DFT results

With HSE06, we obtain for orthorhombic SnAg₃ (remark: doubtful: it includes the strain energy of another functional's geometry) a ΔHf of -0.03 eV atom⁻¹. In experiments on it, the formation enthalpy is -16.8 kJ/mol (298 K). Calculations on a 2D sheet of Sb₂S₂Te (two layers, parallel, S over S) with HSE06+D3 yield an ionisation energy of 6.13 eV. Calculations on IrGe (space group Pnma, No. 62) with MVS yield a calculated band gap of 0.00 eV. Experiment gives it a band gap of 0 eV (a metal, no gap). Calculations on cubic Laves phase Co₂Nb with PBEsol+DMFT yield a max. long-lived d moment (PM state) of 0.253 μB, a max. d-shell μ_inst of 1.754 μB and a quasi-particle mass in units of the bare band mass of 1.402. Calculations on AuAgK₂Rb₂P₂ (space group C2, No. 5) (1 + 1 superlattice) with PET-OMat-S (machine-learned potential) yield an average volume per atom of 30.9 Å³ per atom. Calculations on wurtzite silicon carbide with PBEsol yield a calculated band gap of 2.12 eV. When SiC (P63mc) is measured, the band gap is 3.3 eV (2H, 298 K, indirect, approximate). Calculations on In₄Sr₃BaAs₄ (space group I4mm, No. 107) with r²SCAN yield a ΔHf of -0.89 eV atom⁻¹. With PBEsol, we obtain for Y₂La₂PTeSe₂ (space group Pm, No. 6) (1 + 1 superlattice) an electronic density of states near the Fermi level (within about 0.4 eV) of 0.425 states/eV per atom.